Simulation summary

At the PET-OMAD-S (machine-learned potential) level, In3AlGa2P6 (P31m) shows a V/N of 23 Å^3/atom.

At the DFT (PBE) level, phenacite-type trigermanium tetranitride ((0001) in-plane biaxial strain of +0.5%) shows a V/N of 13 Å^3/atom.

According to SevenNet-0 (machine-learned potential), Li2NbBiO6 (R-3) ((0001) in-plane biaxial strain of +3%) has a V/N of 12 Å^3/atom.

At the DFT-LDA level, rock-salt AgF (Fm-3m) (-0.5% biaxial strain in the (110) plane) shows a V/N of 14 Å^3/atom. When unstrained AgF (Fm-3m) is measured, the volume is 14.89 Å³/atom (diffraction).

According to PBE+U, Mn3O4F2 (Pnnm) has a V/N of 11 Å^3/atom.

At the DFT (PBE) level, K2TaNbO6 (P4/mmm) shows a V/N of 13 Å^3/atom.

At the SevenNet-l3i5+D3(BJ) (machine-learned potential) level, WSSe (P-6m2) shows a V/N of 18 Å^3/atom.

According to DFT (PBE), Ti3TaNb4Ru8 (P4mm) has a V/N of 15 Å^3/atom.

According to EAM (force field), AgPb3 (I4/mmm) (-1.5% biaxial strain in the (100) plane) has a V/N of 27 Å^3/atom.

At the PET-OMat-S+D3(BJ) (machine-learned potential) level, indium oxide bromide (Pmmn) (uniaxial strain ∥ [010]: +1.5%) shows a V/N of 22 Å^3/atom.

According to PET-OMAD-S (machine-learned potential), GeAl (Cmmm) has a V/N of 17 Å^3/atom.

According to DFT (PBEsol), ZrGeSi2O8 (P3m1) has a V/N of 21 Å^3/atom.

According to DFT (PBEsol), GeSiCSn (Pmm2) (under 1.5 GPa) has a V/N of 18 Å^3/atom.

At the DFT (PBEsol) level, TiTaCo6 (P4/mmm) shows a V/N of 11 Å^3/atom.

According to SevenNet-0 (machine-learned potential), La2WO6 (P212121) (uniaxial strain ∥ [010]: +1%) has a V/N of 15 Å^3/atom. As measured, unstrained La2WO6 (Pmn21) has a volume of 15.04 Å³/atom (298 K, diffraction).

At the r2SCAN+D3(BJ) level, spinel cadmium aluminum oxide shows a V/N of 10 Å^3/atom.

At the AM05 level, Al4SbP3 (P-43m) (uniaxial strain ∥ [001]: +1%) shows a V/N of 23 Å^3/atom.

According to DFT (PBE), rock-salt TiN (Fm-3m) has a V/N of 10 Å^3/atom. In experiments on it, the volume is 9.51 Å³/atom (diffraction).

According to DFT (PBEsol), niobium hemicarbide (P-3m1) ((0001) in-plane biaxial strain of +1%) has a V/N of 14 Å^3/atom.

At the revPBE level, ReSTe (F-43m) shows a V/N of 22 Å^3/atom. When it is measured, the volume is 21.19 Å³/atom (diffraction).

According to r2SCAN+D3(BJ), Mo2S3Se (P21/m) ((001) in-plane biaxial strain of +1.2%) has a V/N of 19 Å^3/atom.

According to SevenNet-0 (machine-learned potential), BaSrHf2O6 (Fm-3m) has a V/N of 15 Å^3/atom.

According to MACE-MPA-0 (machine-learned potential), Pb2SeTe (Pm) has a V/N of 33 Å^3/atom.

According to PET-OMat-S (machine-learned potential), Hf2ZrNbO8 (Amm2) (-0.75% uniaxial strain along [100]) has a V/N of 11 Å^3/atom.

At the SevenNet-0 (machine-learned potential) level, VTa2NbO8 (Cmm2) ((001) in-plane biaxial strain of +2%) shows a V/N of 12 Å^3/atom.

According to DFT (PBEsol), CuZn (R-3m) (+1.5% biaxial strain in the (0001) plane) has a V/N of 13 Å^3/atom. Experiment gives unstrained CuZn (Pm-3m) a volume of 12.77 Å³/atom (diffraction).

According to DFT (PBE), Hf3ZrO8 (Pmm2) ((001) in-plane biaxial strain of -0.8%) has a V/N of 11 Å^3/atom.

According to DFT (PBEsol), Ga3Al3N4P2 (Cm) ((001) in-plane biaxial strain of -2.4%) has a V/N of 13 Å^3/atom.

At the DFT (PBEsol) level, PbCaZr2O6 (R3m) shows a V/N of 14 Å^3/atom.

According to PET-MAD-S 1.6 (machine-learned potential), Ta3Si5Ge8 (Pmm2) has a V/N of 22 Å^3/atom.

At the r2SCAN meta-GGA level, Zn2SSe (P3m1) ((0001) in-plane biaxial strain of +0.75%) shows a V/N of 21 Å^3/atom.

At the PBE+D3(BJ) level, hexagonal Na3Sb (P63/mmc) (at 8 GPa) shows a V/N of 22 Å^3/atom. Experiment gives Na3Sb (P63/mmc) at ambient pressure a volume of 29.48 Å³/atom (diffraction).